Compound	Symmetry	System	Method	Remark	Result	experiment
orthorhombic Al4NP2As	Pmm2	neutral N vacancy defect (VN), 32-atom simulation cell	hybrid DFT (HSE06)	doubtful: the moment doesn't fit the electron count, so bands are partly filled on this k-mesh	theoretical largest eigenvalue gap in the neighborhood of the Fermi level 1.049 eV; theoretical ε(lowest unoccupied) − ε(highest occupied) 0.000 eV; total spin moment ms of the cell 0.500 μB; largest on-site spin moment 0.058 μB	-
rhombohedral ordered In0.125Al0.875As	R3m	-	hybrid DFT (HSE06)	-	theoretical largest eigenvalue gap in the neighborhood of the Fermi level 1.579 eV; theoretical ε(lowest unoccupied) − ε(highest occupied) 1.579 eV	-
triclinic US2O9	P-1	-	hybrid DFT (HSE06)	-	theoretical largest eigenvalue gap in the neighborhood of the Fermi level 4.729 eV; theoretical ε(lowest unoccupied) − ε(highest occupied) 4.729 eV	-
rhombohedral ordered In0.5Al0.5P0.5Sb0.5	R3m	-	r²SCANh	-	theoretical largest eigenvalue gap in the neighborhood of the Fermi level 0.365 eV; theoretical ε(lowest unoccupied) − ε(highest occupied) 0.365 eV	-
MgTa2O6	P42/mnm	Na substituting for Mg, 1 in 4	hybrid DFT (HSE06)	-	theoretical largest eigenvalue gap in the neighborhood of the Fermi level 4.183 eV; theoretical ε(lowest unoccupied) − ε(highest occupied) 0.000 eV	MgTa2O6 (P42/mnm): optical gap 4.28 eV (at an unstated temperature, from the absorption edge in transmission, on a single crystal)
Mg2Cd2SeTe3	Pmm2	neutral Te vacancy (site 2 of 2), 32-atom cell	hybrid DFT (HSE06)	-	theoretical largest eigenvalue gap in the neighborhood of the Fermi level 2.281 eV; theoretical ε(lowest unoccupied) − ε(highest occupied) 2.281 eV	-
delafossite CuAlO2	R-3m	-	DFT-PBEsol	-	theoretical largest eigenvalue gap in the neighborhood of the Fermi level 1.952 eV; theoretical ε(lowest unoccupied) − ε(highest occupied) 1.952 eV	-
monoclinic Ba2ZnNAs	P2_1/m	-	r²SCAN+D3(BJ)	-	theoretical largest eigenvalue gap in the neighborhood of the Fermi level 0.916 eV; theoretical ε(lowest unoccupied) − ε(highest occupied) 0.916 eV	-
tetragonal ordered Cd0.5Zn0.5S	P-4m2	neutral Cd vacancy defect (VCd), 32-atom simulation cell	hybrid DFT (HSE06)	doubtful	theoretical largest eigenvalue gap in the neighborhood of the Fermi level 2.494 eV; total spin moment ms of the cell 0.001 μB; largest on-site spin moment 0.041 μB	-
CdSiP2 chalcopyrite	-	substitutional Fe impurity at the Cd site (FeCd), 1 of 10 replaced	HISS	-	theoretical largest eigenvalue gap in the neighborhood of the Fermi level 2.147 eV; theoretical ε(lowest unoccupied) − ε(highest occupied) 2.147 eV; total spin moment ms of the cell 4 μB; largest on-site spin moment 3.568 μB	undoped CdSiP2 (chalcopyrite, I-42d): band gap 2.2 eV (0 K)
HfGe2Si3N8	R-3m	-	hybrid DFT (HSE06)	-	theoretical largest eigenvalue gap in the neighborhood of the Fermi level 2.404 eV; theoretical ε(lowest unoccupied) − ε(highest occupied) 2.404 eV	-
AuPS2	-	neutral S-on-P antisite in a sheet, 32-atom cell	N12-SX	-	theoretical largest eigenvalue gap in the neighborhood of the Fermi level 1.473 eV; total spin moment ms of the cell 0.998 μB; largest on-site spin moment 0.184 μB	-
monoclinic In6AlP7	Cm	-	AM05	-	theoretical largest eigenvalue gap in the neighborhood of the Fermi level 0.972 eV; theoretical ε(lowest unoccupied) − ε(highest occupied) 0.972 eV	-
monoclinic ordered ZnS0.25Se0.75	Cm	neutral S vacancy defect (VS), 32-atom simulation cell	HSE12+SOC	-	theoretical largest eigenvalue gap in the neighborhood of the Fermi level 2.756 eV; theoretical ε(lowest unoccupied) − ε(highest occupied) 2.756 eV	-
orthorhombic ordered Mg0.5Cd0.5S0.5Te0.5	I2_12_12_1	neutral O at an interstitial site (O_i), 32-atom simulation cell	hybrid DFT (HSE06)	-	theoretical largest eigenvalue gap in the neighborhood of the Fermi level 2.180 eV; theoretical ε(lowest unoccupied) − ε(highest occupied) 2.180 eV	-
orthorhombic ordered Ga0.8Al0.2As0.2Sb0.8	Imm2	-	r²SCAN+rVV10	-	theoretical largest eigenvalue gap in the neighborhood of the Fermi level 0.658 eV; theoretical ε(lowest unoccupied) − ε(highest occupied) 0.658 eV	-